At the DFT-PBE level, Ba3CaF4Cl4 [I4mm] shows a maximum zone-centre vibrational frequency of the computational cell of 317.0 cm-1 and a CaFCl–BaFCl mixing energy (P4/nmm endmembers as reference) of 20.69 meV atom⁻¹. According to DFT-r2SCAN, a neutral zinc antisite on the magnesium site in ordered Mg0.5Zn0.5Ag3 [No. 123] (supercell of 32 atoms) has a density of states within about 0.4 eV of the Fermi energy of 0.274 states/eV per atom. At the DFT-r2SCAN level, rock-salt OZn [No. 225] shows an atomic volume of 10 Å3/atom. Measurements on OZn (P63mc) find a volume of 11.90 Å³/atom (293 K, diffraction). At the DFT-r2SCAN level, LuScS2 [P4/mmm] shows a density of states within about 0.4 eV of the Fermi energy of 0.463 states/eV per atom, a maximum zone-centre vibrational frequency of the computational cell of 320.7 cm-1 and a ScS–LuS mixing energy (Fm-3m endmembers as reference) of 2.781 meV atom⁻¹. At the PET-OMat-S (machine-learned potential) level, Ga2S3 [No. 167] shows a bulk modulus K of 83 GPa. As measured, Ga2S3 (Cc) has a bulk modulus of 49 GPa (powder, high-pressure X-ray diffraction data of Lai et al.). At the DFT-PBE level, rock-salt ScSb [Fm-3m] shows an atomic volume of 25 Å3/atom. As measured, ScSb (Fm-3m) has a volume of 25.05 Å³/atom (diffraction). At the DFT-r2SCAN level, zinc-blende GaP [No. 216] shows a length of lattice vector a of 5.449 angstrom, a mass per unit volume of 4.135 g/cm^3, an avg. NN distance rNN of 2.359 angstrom and a shortest interatomic contact of 2.359 angstrom. When it is measured, a = 5.451 Å (powder X-ray diffraction) and the density is 4.1 g/cm³ (zinc blende, direct measurement). At the PBE+D3(BJ) level, NbS4W [No. 8] shows a mean interlayer distance of 5.879 angstrom. At the MACE-MPA-0+D3(BJ) (machine-learned potential) level, LiNbO3 [No. 15] shows an atomic volume of 12 Å3/atom. Measurements on LiNbO3 (R3c) find a volume of 10.63 Å³/atom (293 K, diffraction). At the DFT-PBE level, Cu4Si2Zr3 [No. 189] shows a length of lattice vector a of 6.387 angstrom and a lattice parameter c of 3.994 angstrom. In the lab, it shows a = 6.372, c = 3.98 Å (diffraction). According to DFT-PBE, a substitutional oxygen impurity at the nitrogen site (site 3 of 4) in CN4Ti4V [No. 160] (8.33% O substitution) has a length of lattice vector a of 3.005 angstrom, a lattice parameter c of 36.83 angstrom, a mean distance between the dopant and its 6 nearest neighbours of 2.241 angstrom and a ΔV/V (per-atom volumes) of 0.795 %. According to DFT (LDA), a substitutional cadmium impurity at the aluminum site in AlSc [No. 166] (biaxial ε∥ = +4.5% on (111), doping level 1/16) has a density of states within about 0.4 eV of the Fermi energy of 0.616 states/eV per atom.